Calculated properties

zinc selenide ZnSe (space group Cm, #8), Cu_Zn (site 3 of 6), sublattice concentration 1/18 by HSE06 => computed largest eigenvalue gap in the neighborhood of the Fermi level 2.133 eV, computed HOMO-LUMO gap 0.000 eV [experiment: undoped ZnSe (phase not stated): band gap = 2.7 eV (300 K, direct; zincblende and wurtzite not distinguished)]
Mg5Zn3O8 (space group P3m1) by LDA => computed largest eigenvalue gap in the neighborhood of the Fermi level 1.874 eV, computed HOMO-LUMO gap 1.874 eV
ScZn2SbO6 (space group R3, #146), V_Zn (q = 0) (site 2 of 2), periodic cell with 40 atoms by r2SCAN+D3(BJ)-ATM => computed largest eigenvalue gap in the neighborhood of the Fermi level 3.361 eV, computed HOMO-LUMO gap 0.000 eV
Zr2TiGeO8 (space group C2/m, #12), V_Zr (q = 0), periodic cell with 36 atoms by HSE06 => computed largest eigenvalue gap in the neighborhood of the Fermi level 1.907 eV, computed HOMO-LUMO gap 1.907 eV, net μ_spin per cell 4 μB, largest local spin magnetic moment μ_spin 0.722 μB
fergusonite YTaO4 (space group C2/c, #15), C_O (3-fold site), 3.12% C-doped by HSEsol => computed largest eigenvalue gap in the neighborhood of the Fermi level 2.453 eV, computed HOMO-LUMO gap 2.453 eV, net μ_spin per cell 2 μB, largest local spin magnetic moment μ_spin 1.030 μB [experiment: undoped YTaO4 (C2/c): optical gap = 5.0 eV (single crystal, absorption edge from Tauc plots of polarized transmittance)]
cubic MgO2, In_Mg, 6.25% In-doped by HSE06 => computed largest eigenvalue gap in the neighborhood of the Fermi level 3.799 eV, computed HOMO-LUMO gap 3.799 eV, net μ_spin per cell 1 μB, largest local spin magnetic moment μ_spin 0.428 μB [experiment: MgO2 (Pa-3): optical gap = 4.41 eV (nanostructure, UV-Vis absorption)]
scheelite-type BaWO4, Pb_W, 12.5% Pb-doped by DSH (remark: doubtful) => computed largest eigenvalue gap in the neighborhood of the Fermi level 3.934 eV
Sn2PtS5Se, V_Sn (q = 0) (next to 5 S and 1 Se) in a sheet, periodic cell with 27 atoms by HSE12 => computed largest eigenvalue gap in the neighborhood of the Fermi level 1.496 eV, computed HOMO-LUMO gap 1.496 eV
potassium lanthanum titanium oxide KLaTi2O6 (space group Imm2, #44), K_La (q = 0), periodic cell with 40 atoms by HSE06 => computed largest eigenvalue gap in the neighborhood of the Fermi level 2.826 eV, computed HOMO-LUMO gap 0.000 eV, net μ_spin per cell 2 μB, largest local spin magnetic moment μ_spin 0.157 μB
Se (space group P3121) by r2SCAN+D3(BJ) => computed largest eigenvalue gap in the neighborhood of the Fermi level 1.106 eV, computed HOMO-LUMO gap 1.106 eV [experiment: band gap = 1.74 eV (hexagonal, 300 K, direct)]
Cs-In compound CsIn3 (space group F222, #22), Ga_In (6-fold site), sublattice concentration 1/18 by HSE12+SOC => computed largest eigenvalue gap in the neighborhood of the Fermi level 0.277 eV, computed HOMO-LUMO gap 0.277 eV
Pt3SeS5, isolated sheet by HSE06 => computed largest eigenvalue gap in the neighborhood of the Fermi level 2.525 eV, computed HOMO-LUMO gap 2.525 eV
cesium cobalt chloride Cs3CoCl5 (space group I4/mcm, #140), Br_Cl (next to 1 Co), sublattice concentration 1/20 by HSE06 => computed largest eigenvalue gap in the neighborhood of the Fermi level 4.649 eV, computed HOMO-LUMO gap 4.649 eV, net μ_spin per cell 12 μB, largest local spin magnetic moment μ_spin 2.648 μB
Mg3Cd5Te8 (space group Pm) by DD-PBE0 => computed largest eigenvalue gap in the neighborhood of the Fermi level 1.921 eV, computed HOMO-LUMO gap 1.921 eV
ordered Hf2.5Zr0.5N2O3 (space group Cm, #8) by r2SCAN+D3(BJ)-ATM => computed largest eigenvalue gap in the neighborhood of the Fermi level 3.471 eV, computed HOMO-LUMO gap 3.471 eV
manganese chloride MnCl4 (space group C2/c, #15) by DD-RSH-CAM => computed largest eigenvalue gap in the neighborhood of the Fermi level 1.876 eV, computed HOMO-LUMO gap 1.876 eV, largest local spin magnetic moment μ_spin 3.600 μB
InGaAsSb (space group P-4m2) by HSE06 => computed largest eigenvalue gap in the neighborhood of the Fermi level 0.360 eV, computed HOMO-LUMO gap 0.360 eV
ordered Mg0.4Cd0.6S0.2Se0.8 (space group Cm, #8), S_i (q = 0), periodic cell with 30 atoms by MN12-SX => computed largest eigenvalue gap in the neighborhood of the Fermi level 2.105 eV, computed HOMO-LUMO gap 2.105 eV
lanthanum yttrium scandium oxide La2YScO6 (space group Pm, #6), V_La (q = 0) (site 2 of 2), periodic cell with 30 atoms by HSE06 => computed largest eigenvalue gap in the neighborhood of the Fermi level 3.322 eV, computed HOMO-LUMO gap 2.105 eV, net μ_spin per cell 1 μB, largest local spin magnetic moment μ_spin 0.719 μB
VH4O2Cl2 (space group C2/m, #12), S_Cl, sublattice concentration 1/10 by HSE06 (remark: not the ground state; doubtful: it relaxed to a cell whose proportions differ from the given one's by over 8%) => computed largest eigenvalue gap in the neighborhood of the Fermi level 1.676 eV, computed HOMO-LUMO gap 1.676 eV, net μ_spin per cell 14 μB, largest local spin magnetic moment μ_spin 2.430 μB
BeZn5S3Se3 (space group Cm), Br substituting for S (site 2 of 3), 1 in 9 by HSE06 => computed largest eigenvalue gap in the neighborhood of the Fermi level 2.707 eV, computed HOMO-LUMO gap 0.000 eV
silver oxide Ag2O3 (space group Fdd2, #43), Bi_Ag, sublattice concentration 1/12 by B3LYP => computed largest eigenvalue gap in the neighborhood of the Fermi level 0.829 eV, computed HOMO-LUMO gap 0.826 eV
trirutile MgBi2O6, Sb_Bi, 25% Sb-doped by HISS => computed largest eigenvalue gap in the neighborhood of the Fermi level 2.638 eV, computed HOMO-LUMO gap 2.638 eV [experiment: undoped MgBi2O6 (trirutile, P42/mnm): band gap = 1.61 eV]
Rb3TaS2Se2 (space group Fmm2), neutral Xe interstitial, 32-atom cell by PBEsol => computed largest eigenvalue gap in the neighborhood of the Fermi level 2.325 eV, computed HOMO-LUMO gap 2.325 eV